| crystal | symmetry | functional | result | lab value |
|---|---|---|---|---|
| orthorhombic perovskite potassium calcium chloride | - | DFT-r2SCAN | energy of formation -2.57 eV per atom | formation enthalpy = -1244.3 kJ/mol (orthorhombic, 298 K) |
| Bi2Al4O9 | Pbam | DFT-r2SCAN | volume 11.9 Å³ per atom | volume = 11.87 Å³/atom (diffraction) |
| 3R β-copper(I) thiocyanate | - | DFT-r2SCAN | volume 17.0 Å³ per atom | CuSCN (Pbca): volume = 16.53 Å³/atom (diffraction) |
| LiPt2Al | Fm-3m | DFT-r2SCAN | density 13.27 g/cm³; cohesive energy 5.13 eV/atom; states at Fermi level 0.48 per eV per atom | - |
| Th3SiN | Pnma | DFT-r2SCAN | volume 23.6 Å³ per atom | - |
| NaAg3O4 | C2/m | DFT-HSE06 | computed band gap 0.63 eV | - |
| Hg3Au2S4 | I-42m | r2SCAN+rVV10 | computed band gap 0.34 eV | - |
| Ag2WS4 | I-42m | DFT-HSE06 | computed least direct gap 2.49 eV | - |
| MnTaO3F | Cc | r2SCAN+U | density 6.72 g/cm³ | - |
| Li3Sb (lithium antimonide) | Fm-3m | DFT-HSE06 | volume 17.3 Å³ per atom | volume = 17.64 Å³/atom (diffraction) |
| Ce3HgN | Pm-3m | DFT-PBE | volume 23.7 Å³ per atom | - |
| ScAg2Al | Fm-3m | DFT-PBE | net moment 0.00 μB per atom | - |